{"compound": "V15Al", "space_group": "No. 221", "method": "r2SCAN", "maximum integrated spin magnetization within an atomic sphere [μ_B]": 0.89}
{"compound": "Ti2Se3", "space_group": "No. 12", "method": "r2SCAN", "maximum integrated spin magnetization within an atomic sphere [μ_B]": 0.71}
{"compound": "La2Fe2O3S2", "space_group": "No. 139", "method": "r2SCAN", "maximum integrated spin magnetization within an atomic sphere [μ_B]": 3.22, "energy by which the best altermagnetic configuration is favored over the best non-altermagnetic one [meV per magnetic atom]": -47, "experimental value": "ordered moment = 3.3 μB (anti-Sr2MnO2Mn2Sb2 type, tetragonal, for Fe, 1.8 K, neutron powder diffraction)"}
{"compound": "MgFeGa4O8", "space_group": "No. 8", "method": "r2SCAN+U", "maximum integrated spin magnetization within an atomic sphere [μ_B]": 3.43}
{"compound": "ScVCu4Zn2", "space_group": "P4/mmm", "method": "r2SCAN", "maximum integrated spin magnetization within an atomic sphere [μ_B]": 1.51}
{"compound": "C2/c clinoferrosilite (FeSiO3)", "method": "r2SCAN+U", "maximum integrated spin magnetization within an atomic sphere [μ_B]": 3.51}
{"compound": "Y3CoRh", "space_group": "P21/m", "method": "r2SCAN", "maximum integrated spin magnetization within an atomic sphere [μ_B]": 1.36}
{"compound": "Rb4Pa3US12", "space_group": "Im-3m", "method": "r2SCAN+rVV10", "maximum integrated spin magnetization within an atomic sphere [μ_B]": 1.17}
{"compound": "MnCo4Sn6", "space_group": "No. 8", "method": "r2SCAN", "maximum integrated spin magnetization within an atomic sphere [μ_B]": 4.27}
{"compound": "Co3Au2Ga8", "space_group": "No. 65", "method": "r2SCAN", "maximum integrated spin magnetization within an atomic sphere [μ_B]": 0.87}
{"compound": "Gd6NiCl10", "space_group": "No. 2", "method": "r2SCAN+rVV10", "maximum integrated spin magnetization within an atomic sphere [μ_B]": 7.03}
{"compound": "ZrMoCr", "space_group": "No. 74", "method": "r2SCAN", "maximum integrated spin magnetization within an atomic sphere [μ_B]": 2.24, "energy by which the best altermagnetic configuration is favored over the best non-altermagnetic one [meV per magnetic atom]": -54}
{"compound": "GdCoGa5", "space_group": "No. 123", "method": "r2SCAN", "maximum integrated spin magnetization within an atomic sphere [μ_B]": 7.09}
{"compound": "Cr4InGeN2", "space_group": "No. 187", "method": "r2SCAN", "maximum integrated spin magnetization within an atomic sphere [μ_B]": 2.65, "avg. spin splitting (VBM − 1 eV to VBM) [eV]": 0.011, "average spin splitting within 1 eV above the conduction band minimum [eV]": 0.016, "highest degree of spin polarisation of an electric current [%]": 0.0, "energy by which the best altermagnetic configuration is favored over the best non-altermagnetic one [meV per magnetic atom]": 0.7}
{"compound": "FePt12Ga3", "space_group": "No. 123", "method": "r2SCAN", "maximum integrated spin magnetization within an atomic sphere [μ_B]": 3.64}
{"compound": "CaMg2Rh3O8", "space_group": "No. 160", "method": "r2SCAN", "maximum integrated spin magnetization within an atomic sphere [μ_B]": 0.17}
{"compound": "La2YBi2", "space_group": "No. 127", "method": "r2SCAN+rVV10", "maximum integrated spin magnetization within an atomic sphere [μ_B]": 0.21}
{"compound": "ZrRu2", "space_group": "No. 227", "method": "r2SCAN", "maximum integrated spin magnetization within an atomic sphere [μ_B]": 0.28}
{"compound": "Na4Y3MoO8", "space_group": "No. 166", "method": "r2SCAN+U", "maximum integrated spin magnetization within an atomic sphere [μ_B]": 1.85}
{"compound": "CaMnRhGe2", "space_group": "I-4m2", "method": "r2SCAN", "maximum integrated spin magnetization within an atomic sphere [μ_B]": 3.49}
{"compound": "Li2MgPuSe4", "space_group": "No. 10", "method": "r2SCAN", "maximum integrated spin magnetization within an atomic sphere [μ_B]": 4.21}
{"compound": "La3FeZn", "space_group": "No. 12", "method": "r2SCAN", "maximum integrated spin magnetization within an atomic sphere [μ_B]": 2.58}
{"compound": "BiFeO3", "space_group": "No. 12", "method": "r2SCAN+U", "maximum integrated spin magnetization within an atomic sphere [μ_B]": 3.94, "avg. spin splitting (VBM − 1 eV to VBM) [eV]": 0.036, "average spin splitting within 1 eV above the conduction band minimum [eV]": 0.016, "energy by which the best altermagnetic configuration is favored over the best non-altermagnetic one [meV per magnetic atom]": 44, "experimental value": "BiFeO3 (R3c): ordered moment = 3.75 μB (for Fe)"}
{"compound": "Y2Fe2Si2B", "space_group": "No. 12", "method": "r2SCAN", "maximum integrated spin magnetization within an atomic sphere [μ_B]": 1.15}